formula	space group	experiment	method	remark	volume [Å³/atom]
strontium yttrium lutetium fluoride SrYLuF8	C2	-	GGA-PBEsol	-	12.8
InGa5P4As2	Cm	-	GGA-PBEsol	-	21.8
MgZn3Ge2Si2O12	P1	-	r2SCAN meta-GGA	-	11.2
tantalum molybdenum chromium nitride Ta2MoCrN4	P-6m2	-	r2SCAN+rVV10	-	9.8
CsNaLi4Bi2 intermetallic	P3m1	-	GGA-PBEsol	-	30.5
Mg3Zr4 intermetallic	I4/mmm	-	SOGGA11	-	24.0
rubidium silver selenide RbAg3Se2	C2/m	volume 24.75 Å³/atom (diffraction)	HSE06 hybrid DFT	-	25.8
magnesium niobium antimonide Mg2NbSb3	Cmcm	-	GGA-PBEsol	-	23.6
Pd2Au5Hg2 intermetallic	C2/m	-	GGA-PBEsol	-	17.1
CaPd4Zn2	I4/mmm	-	PET-OMAD-S (machine-learned potential)	-	16.0
Ta2RuCo2Ni3 intermetallic	Amm2	-	HSE06 hybrid DFT	-	12.7
Sn2SiN4	Imma	-	HSE06 hybrid DFT	-	11.3
vanadium carbide V3C2	Cmcm	-	MACE-MPA-0 (machine-learned potential)	-	9.8
Li2TiTeO6	R3	-	HSE06 hybrid DFT	-	10.7
magnesium indium phosphide MgIn2P2	P63/mmc	-	MACE-MPA-0 (machine-learned potential)	-	23.3
Cs2Na2Mg3CdSb4	Cm	-	GGA-PBEsol	-	31.6
Nb12Ga6BC5	P-31m	-	GGA-PBEsol	-	14.2
V5Ni intermetallic	Cmmm	-	r2SCAN meta-GGA	-	12.7
neodymium oxysulfide	P-3m1	volume 18.31 Å³/atom (diffraction)	r2SCAN meta-GGA	doubtful: the cell isn't fully relaxed	18.3
Sc4CS3	I4/mmm	-	HSE06 hybrid DFT	-	16.4
orthorhombic silver indium diselenide	-	AgInSe2 (I-42d): volume 27.27 Å³/atom (diffraction)	HSE06 hybrid DFT	-	28.3
Pd5Ag2Au2Sn3 intermetallic	Imm2	-	PET-MAD-S 1.6 (machine-learned potential)	-	17.3
ordered Ga0.25Al0.75Sb	Cm	-	GGA-PBEsol	-	29.1
V2SeS3N6Cl4	P1	-	rev-vdW-DF2	-	18.4